Simulation summary

As measured, undoped MgSiN2 (Pna21) has a band gap of 5.6 eV (X-ray emission and absorption).
Task: estimate the HSE06 result for strontium incorporated on the magnesium sublattice (SrMg) in β-NaFeO2-type magnesium silicon nitride (1/8 substitution).
Answer: theoretical largest gap near E<sub>F</sub> 4.995 eV and theoretical energy separation between the highest filled and lowest empty states 4.995 eV

Q: What does DSH give for a neutral selenium-on-tellurium antisite (SeTe) (site 1 of 5) in Cd<sub>6</sub>SeTe<sub>5</sub> (#156) (36 atoms per supercell)?
A: The theoretical largest gap near E<sub>F</sub> is 1.250 eV and the theoretical energy separation between the highest filled and lowest empty states is 1.250 eV.

Task: estimate the rev-vdW-DF2 result for mercury incorporated on the sodium sublattice (HgNa) in CsNaSe (#129) (1/8 substitution).
Answer: theoretical largest gap near E<sub>F</sub> 0.995 eV and theoretical energy separation between the highest filled and lowest empty states 0.000 eV

Task: estimate the PBEsol result for tellurium incorporated on the bromine sublattice (TeBr) in BrCaI<sub>2</sub>Rb (#11) (1/6 substitution).
Answer: theoretical largest gap near E<sub>F</sub> 2.200 eV and theoretical energy separation between the highest filled and lowest empty states 0.265 eV

Task: estimate the MS2 result for Ag<sub>3</sub>Se<sub>2</sub>TaTe<sub>2</sub> (#35).
Answer: theoretical largest gap near E<sub>F</sub> 1.364 eV and theoretical energy separation between the highest filled and lowest empty states 1.364 eV

Q: What does WC give for the neutral lithium interstitial (Li<sub>i</sub>) in CdO<sub>8</sub>Sn<sub>2</sub>Zn<sub>3</sub> (#166) (28 atoms per supercell) (remark: doubtful)?
A: The theoretical largest gap near E<sub>F</sub> is 0.248 eV.

Measurements on undoped Cu3V2O8 (P-1) find a band gap of 2.18 eV (powder, diffuse reflectance).
Q: What does HSE12s give for bismuth incorporated on the copper sublattice (Bi<sub>Cu</sub>) (4-fold site) in alpha-copper(II) orthovanadate (#2) (1/6 substitution) (remark: doubtful)?
A: The theoretical largest gap near E<sub>F</sub> is 2.446 eV.

Q: What does HSE06 give for yttrium incorporated on the titanium sublattice (YTi) in half-Heusler GePtTi (1/8 substitution)?
A: The theoretical largest gap near E<sub>F</sub> is 1.353 eV and the theoretical energy separation between the highest filled and lowest empty states is 0.000 eV.